- LiMnP2O7 in P21: PBE+U lattice constant a 4.803 Å, unit-cell edge length b 8.351 Å, lattice constant c 7.116 Å, β angle of the conventional unit cell 108.8 °
- rhombohedral AlF3, shear strain of +2.25% between the [1-100] and [11-20] directions: PET-MAD-S 1.6 (machine-learned potential) elastic strain energy 1.356 meV per atom, stress in shear 1.798 GPa
- RuNbO4 in Cmmm, No. 65, -2.4% isotropic strain within the (001) plane: MACE-MPA-0 (machine-learned potential) mean atomic volume 11.4 Å³ per atom
- K3GaS3 in P21/c: DFT (PBE) calculated minimum direct energy gap 2.783 eV
- MnFe2Si in R-3m, -3% biaxial strain in the (11-20) plane: DFT (PBE) (remark: doubtful) mean atomic volume 10.5 Å³ per atom [experiment: unstrained MnFe2Si (Fm-3m): volume = 10.92 Å³/atom (diffraction)]
- GeZnSn2O6 in R3: SevenNet-0 (machine-learned potential) (remark: doubtful: it relaxed to a cell whose proportions differ from the given one's by over 8%; without LO-TO splitting) highest Γ-point phonon frequency 607 cm-1
- Cs5LiSe3 in P-62m, at 2 GPa: PET-MAD-S 1.6 (machine-learned potential) mean atomic volume 37.2 Å³ per atom
- InGaPAs in Pmm2, No. 25, +1.5% isotropic strain within the (001) plane: hybrid DFT (HSE06) calculated minimum direct energy gap 0.824 eV
- In2Si2O7 in C2/m, on the lattice of In2Ge2O7: PW91 calculated energy gap 1.94 eV
- trigonal Te in P3121, +2% biaxial strain in the (0001) plane, other dimensions held: DFT (LDA) elastic strain energy 5.732 meV per atom, average in-plane stress (tensile positive) 1.422 GPa
- PbMgBr2I2 in Pmm2, No. 25: PBE+D3(BJ) mean atomic volume 39.3 Å³ per atom
- Ga3AlO6 in Cm: revPBE calculated energy gap 2.50 eV [experiment: Al0.5Ga1.5O3 (alloy, monoclinic beta, C2/m): band gap = 5.15 eV (film, XPS energy loss onset)]
- Cd2HgF6 in P-3m1, No. 164, +1.5% isotropic strain within the (0001) plane: DFT (PBEsol) (remark: doubtful) directionally averaged hole effective mass (harmonic mean) 2.903 m_0
- LaLuAl2O6 in I-42m, +2% biaxial strain in the (001) plane: DFT (PBEsol) CBM effective mass 0.75 m_0
- LiCuBi2S6 in R3, No. 146, -1.2% isotropic strain within the (0001) plane: DFT (PBEsol) lattice constant a 6.443 Å, lattice constant c 17.38 Å, theoretical density 5.430 g/cm^3, mean nearest-neighbour distance 2.429 Å, shortest S–X distance (X in the first shell) 2.355 Å, distance from sulfur to the furthest atom in its first coordination sphere 2.798 Å
- Si5Ge4Sn in R3m: GFN1-xTB (tight binding) mean atomic volume 23.7 Å³ per atom